Computed values

crystal; symmetry; case; functional; remark; result; experiment
short-circuited MoN(0001)/Hf0.5Zr0.5O2(001)/MoN(0001) capacitor with a polar Pca2_1 film and Mo-terminated electrodes; -; 8 cation planes thick, ordered alloy, NiAs-type MoN strained to fit the film, abrupt single-domain model, polarization counted from cubic fluorite, planes counted from the interface that the polarization points away from; r2SCAN+rVV10; "not checked against measurements; the electrode is strained by up to 8.1%"; "mean cation Bader charge q_Bader in cation plane 7 2.66 e; mean cation Bader charge q_Bader in cation plane 8 2.29 e"; -
anti-ThCr2Si2-type La2BiO2; -; -; DFT (r2SCAN); -; "unit-cell edge length a 4.078 angstrom; c-axis lattice parameter 14.230 angstrom"; a = 4.084 Å (powder)
bare W(110); -; "reaction [S]* + Hf(NMe2)4 → NMe2* + [S]Hf(NMe2)3* (Hf(NMe2)4 = tetrakis(dimethylamido)hafnium) at a full inhibitor layer of butanethiol (bound by BuSH → C4H9* + S* + ½ H2; 2.7 per nm²), 1.48 nm² cell"; optB88-vdW//r2SCAN+rVV10; "not checked against measurements; the separated products may be too high"; overall energy change of reaction from isolated reactants to isolated products 3.26 eV; -
bare Cu(111); -; tetrakis(dimethylamido)molybdenum adsorbed, 0.88 nm² cell; RPBE//r2SCAN+rVV10; "not checked against measurements; crowded by its periodic images"; adsorption energy of the intact molecule, negative when bound 1.89 eV; -
orthorhombic Pca2_1 HfO2:Si with Si on 6.25% of cation sites and the dopants put into adjacent cation planes in turn, the planes normal to the polar phase's c axis; -; unclamped Hf30Si2O64 supercell, homogeneous polarization inversion that interconverts the polar and nonpolar layers; r2SCAN+rVV10; "this method missed its lab check; another path to the same state is lower; real films switch at far lower fields"; "E_c,int from the path's maximum slope, forward direction 13.6 MV/cm; intrinsic E_c from the steepest slope of the path (backward) 13.9 MV/cm"; -
isolated neutral Sr–Ag atom pair; -; lowest state identified, atoms colliding head-on, vs. initial relative kinetic energy; scalar-relativistic ωB97M-V; not checked against measurements; "r_min at 1000 eV 0.677 angstrom; r_min at 3000 eV 0.4777 angstrom"; -
glassy HfO2; -; one N2 molecule, bottleneck geometry for a single cell: centre to nearest atom of the empty glass 1.59 Å, shortest guest–glass separation N···Hf 2.22 Å; r2SCAN+rVV10; "a learned potential made the glass; bonds of the glass change; for the intact gas, which may also react with the glass; the gas only turns or shifts at the saddle; a lower path may be missing"; "distance covered in the barrier-crossing hop 0.1 angstrom; largest net atomic displacement in the glass network on barrier crossing 1.2 angstrom; energy barrier for that single jump from its higher-energy side at coarser settings 0.07 eV; barrier height of that single hop above the lower of its two minima, at coarser numerical settings 0.46 eV"; -
HfZrO4 (HZO); Cmmm; N replacing O (NO), 4g site coordinated to 1 Hf and 2 Zr atoms, average bond length 2.10 Å, assuming pure elemental reservoirs; hybrid DFT (HSE06); "an unsure finite-size correction; not checked against measurements"; E_f(q = +5, E_F = E_VBM) -2.60 eV; -